First-principles data

Q: What does HSEsol give for ordered PbS0.5Se0.5 in P4/mmm?
A: The computed VBM–CBM gap is 0.53 eV.
Experimentally, PbS0.5Se0.5 (alloy, Fm-3m) has a band gap of 0.33 eV (300 K).

Q: What does DFT-PBE give for the (100) surface of BaZn2Ga2 in P4/nmm (4.5 Å film)?
A: The work function is 3.09 eV.

Task: estimate the DFT-PBE result for BaSrHfTiO6 in Pmmm.
Answer: average distance from Hf to its 5 nearest neighbors 2.070 Å

Q: What does PET-MAD-S 1.6 (machine-learned potential) give for a (100)-oriented K2S3 surface in Cmc2_1 (14.7 Å film)?
A: The E_surf is 0.29 J/m2.